DFT results

| Formula | Symmetry | System | Theory | Remark | Result | experiment |
|---|---|---|---|---|---|---|
| Bi2O2Se | C2/c | - | r²SCAN+rVV10 | - | energy above hull 127 meV/atom; cohesive energy 3.69 eV/atom; density 8.93 g/cm³; formation energy with spin-orbit coupling -0.830 eV/atom | Bi2O2Se (I4/mmm): formation enthalpy = -438 kJ/mol (give or take 0.035, at 298 K, from decomposition pressures) |
| tetragonal strontium magnesium tungstate | - | antisite Mg on the W sublattice (Mg_W) | r²SCAN with HSE06 band edges | further charges may be stable | zero phonon line (electron capture at charge -3) 2.20 eV; relaxation energy (electron capture at charge -3) 1.02 eV; mean phonon energy (electron capture at charge -3) 54 meV; lower bound on the Huang Rhys factor (electron capture at charge -3) 18.8; classical barrier to nonradiative capture (electron capture at charge -3) 0.34 eV; emission peak if radiative (electron capture at charge -3) 1.18 eV | - |
| double perovskite Sr₂GdSbO₆ | - | (001) facet, O termination above 2 Sr, from the bulk band edges | hybrid DFT (HSE06) | - | ionization potential 5.29 eV | - |
| monoclinic barium orthotitanate | - | Nb-on-Ti substitution (Nb_Ti) | hybrid DFT (HSE06) | - | transition level above valence band (+1/0) 4.61 eV; transition level below conduction band (+1/0) 1.16 eV; transition level above valence band (0/-1) 4.76 eV; transition level below conduction band (0/-1) 1.00 eV; transition level above valence band (-1/-2) 5.55 eV; transition level below conduction band (-1/-2) 0.21 eV | - |
| B2 FeCo | Pm-3m | dilute Ag solute | DFT (r2SCAN) | it replaces Fe | heat of solution at saturation 1.46 eV; change of volume 4.5 Å³ per solute atom | - |
| wolframite-type ScNbO4 | P2/c | N on O's site, site 4g at 0.28 0.39 0.06 | r²SCAN with HSE06 band edges | further charges may be stable | transition level above valence band (+3/0) 1.83 eV; transition level below conduction band (+3/0) 3.29 eV; transition level above valence band (0/-1) 2.06 eV; transition level below conduction band (0/-1) 3.06 eV | - |
| YNi₂Al₃ | P6/mmm | dilute Si solute | DFT (r2SCAN) | it replaces Al | heat of solution at saturation 0.38 eV; change of volume -3.9 Å³ per solute atom | - |
| CuAl₃P₂Se₂ | P-4m2 | Co-on-Cu substitution (Co_Cu), at the chemical potential limit most favorable to the defect | r²SCAN with HSE06 band edges | further charges may be stable | formation energy with Fermi level in mid gap 1.18 eV | - |